Ba2LaIrO6 (R-3) (-1.2% biaxial strain in the (0001) plane) was studied in revPBE, where its computed band gap Eg equals 0.00 eV.
Within revPBE, BePdF6 (R-3) (ε_biax = -3.6% in the (0001) plane) is found to have a reciprocal of the direction-averaged inverse hole effective mass of 3.407 mₑ.
Fe4PtNi3 (P4/mmm) was studied in GGA-PBE (remark: doubtful: it includes the strain energy of another functional's geometry), where its E_f equals -0.09 eV/atom.
Within GGA-PBE, NbIr3 (Pm-3m) is found to have a cell volume per atom of 15.1 A^3/atom. Measurements on it find a volume of 14.72 Å³/atom (diffraction).
Within r²SCAN, AgCo2BiO4 (P4/nmm) is found to have a highest spin magnetic moment among all atomic sites of 2.550 μB.
Within SCAN, In5AlP6 (P-4m2) (under 6 GPa) is found to have a cell volume per atom of 22.9 A^3/atom.
CsCrP2Se7 (C2) (under 2 GPa) was studied in GGA-PBE, where its magnetic moment equals 0.27 Bohr magnetons per atom.
Within PBE+D3(BJ), NbWS3Te (P3m1) is found to have a density of states N(E) averaged over approximately EF ± 0.2 eV of 0.468 states/eV per atom.
Within r²SCAN, CrMnSe2 (P-3m1) (remark: not the ground state) is found to have a magnetic moment of 2.06 Bohr magnetons per atom.
MgZn2S3 (Imm2) was studied in GGA-PBEsol, where its computed minimum direct band gap equals 2.426 eV.
Within r²SCAN, VNbSiN (R3m) is found to have a cell parameter a of 2.989 Å, a unit-cell edge length c of 19.46 Å, a density of 6.153 g/cm^3, a mean nearest-neighbour distance of 2.196 Å, a shortest V nearest-neighbour distance of 1.972 Å and a maximum distance from V to its first-shell neighbors of 1.972 Å.
Within GGA-PBE, cubic Ba2BiTaO6 (+1.5% [001] uniaxial strain) is found to have a cell volume per atom of 16.5 A^3/atom.